Calculations on tetragonal tin monoxide with BLYP yield a calculated bandgap of 0.2 eV. Measurements on it find a band gap of 0.7 eV (indirect, optical absorption).

Calculations on Sb4Se3Te3 [Cm, monoclinic] with HSE06+D3(BJ) yield a calculated bandgap of 0.2 eV. Measurements on Sb2Se1.5Te1.5 (alloy) find an optical gap of 0.09 eV (optical properties).

Calculations on orthorhombic tridymite (silica) [C222_1, orthorhombic] with HSE06@PBE yield a calculated bandgap of 7.4 eV. In experiments on SiO2 (phase not stated), the band gap is 9.0 eV (300 K).

With DFT-PBEsol, we obtain for the (110) surface of zinc-blende CdSe [F-43m] (6.5 Å film) a calculated bandgap of 1.4 eV. In experiments on bulk CdSe (zincblende, F-43m), the band gap is 1.7 eV (300 K).

Calculations on manganese (Mn) [Fm-3m, cubic] with DFT-r2SCAN (remark: doubtful) yield a calculated bandgap of 0.0 eV. Experiment gives Mn (P4132) a band gap of 0 eV (a metal, no gap).

With DFT-r2SCAN, we obtain for tetragonal YBa2Cu3O6 [P4/mmm, tetragonal] a calculated bandgap of 0.0 eV. In experiments on YBa2Cu3O6 (P4/mmm), the optical gap is 1.5 eV (single crystal, 300 K, approximate absorption edge, reflectance-derived optical conductivity).

With DFT (LDA), we obtain for MgZnTe2 [R3m, rhombohedral] a calculated bandgap of 1.2 eV.

With HSE06@PBE, we obtain for the (100) face of Mg2ZnO3 [P2_1/m, monoclinic] (5.1 Å thick) a calculated bandgap of 2.6 eV.